| compound | symmetry | case | theory | remark | result | measured |
|---|---|---|---|---|---|---|
| ReGe | P213 | - | MS1 | - | calculated band gap 0.00 eV | - |
| In3As2Sb | Imm2 | - | HSE | - | calculated band gap 0.16 eV | - |
| Al$_2$In$_2$NSb$_3$ | P3m1 | - | LDA | - | formation energy 0.03 eV per atom | - |
| CuTi$_2$W | P4/mmm | keeping the Ti$_2$WAl lattice | r²SCAN | - | resistivity at 300 K 37.9 μΩ cm | - |
| SeTeY$_2$ | R3m | [11$\bar{2}$0] axis strained uniaxially by +0.75% | r²SCAN | - | density of states within about 0.2 eV of the Fermi level 0.180 states/eV per atom; energy relative to the unstrained cell 0.396 meV/atom; uniaxial stress, positive in tension 0.647 GPa | - |
| Mg$_3$Rh$_4$Ta | R$\bar{3}$m | - | r²SCAN | - | density of states within about 0.2 eV of the Fermi level 0.277 states/eV per atom | - |
| NbVN2 | P-6 | - | GGA-PBEsol | doubtful | resistivity at 300 K 32.0 μΩ cm | - |
| HgMgSe$_2$ | P3m1 | - | PET-OMAD-S (machine-learned potential) | - | volume 27.5 Å³ per atom | - |
| CN$_3$Nb$_2$V$_2$ | Pmm2 | - | r²SCAN | - | electron-phonon coupling constant λ 0.356; electrons' mean free path at 300 K 3.867 nm | - |
| BiO$_3$Sc | C2/m | - | r²SCAN+D3(BJ) | - | mean electronic relative permittivity 5.264; long-wavelength refractive index (mean over directions) 2.294 | - |
| PtSSnTe$_3$ | P3m1 | - | rVV10 | - | formation energy -0.30 eV per atom | - |
| AlCCl$_4$CuO | P$\bar{1}$ | [100] axis strained uniaxially by +1% | r²SCAN+D3(BJ) | - | energy relative to the unstrained cell 0.108 meV/atom; uniaxial stress, positive in tension 0.126 GPa | - |
| Hg$_3$S$_3$TeZn | R3m | - | PET-MAD-S 1.6 (machine-learned potential) | - | shear modulus (Hill average) 17.21 GPa; Young's modulus (Hill average) 46.39 GPa; elastic constant C11 73.51 GPa; elastic constant C12 34.19 GPa; elastic constant C13 38.11 GPa; elastic constant C33 92.16 GPa | - |
| AlGaSSe$_2$TeZn | P1 | - | GGA-PBEsol | without LO-TO splitting | highest zone-center phonon frequency 399 cm⁻¹ | - |
| InN$_4$Sc$_2$Y | Pmm2 | under biaxial strain of +1% in the (010) plane | optPBE-vdW | - | calculated band gap 0.75 eV | - |
| PdNb2S4Te2 | C2/m | - | r²SCAN+D3(BJ) | - | density 5.748 g/cm³; mean distance to the nearest neighbour 2.467 Å; lattice constant a 12.89 Å; lattice constant b 3.322 Å; lattice constant c 10.02 Å; β of the conventional cell 114.5 ° | - |
| MnS$_2$ | R$\bar{3}$m | - | r²SCAN+rVV10 | - | volume 18.7 Å³ per atom | MnS2 (Pa-3): volume 18.76 Å³/atom (diffraction) |
| AlNNb$_2$ | P6$_3$/mmc | - | r²SCAN | - | formation energy -0.83 eV per atom | - |
| AlTiZr$_2$ | P4/mmm | - | GGA-PBEsol | - | resistivity times mean free path, ρλ (in the basal plane) 7.768 10⁻¹⁶ Ω m²; resistivity times mean free path, ρλ (along c) 12.35 10⁻¹⁶ Ω m² | - |
| Ga4P3As | R-3m | - | HSE | - | calculated band gap 0.00 eV | GaP0.75As0.25 (alloy, F-43m): band gap 2.12 eV (300 K, indirect, single-crystal epitaxial film, optical measurement) |
| Pd$_3$V | Pm$\bar{3}$m | - | SevenNet-l3i5 (machine-learned potential) | - | lowest optical phonon at the zone centre (negative if imaginary) 59.36 cm⁻¹ | - |
| Au$_2$GeS$_4$Zn | I$\bar{4}$2m | - | MACE-MPA-0 (machine-learned potential) | without LO-TO splitting | highest zone-center phonon frequency 299 cm⁻¹ | - |
| Mg2LaAg2 | I4/mmm | - | GGA-PBEsol | - | lowest optical phonon at the zone centre (negative if imaginary) 82.64 cm⁻¹; resistivity from phonons at 300 K (in the basal plane) 16.76 μΩ cm; resistivity from phonons at 300 K (along c) 18.60 μΩ cm; electron-phonon coupling constant λ 0.382; electrons' mean free path at 300 K 6.836 nm | - |
| AuBiCsNa | Ama2 | - | GGA-PBEsol | - | lowest optical phonon at the zone centre (negative if imaginary) 26.18 cm⁻¹ | - |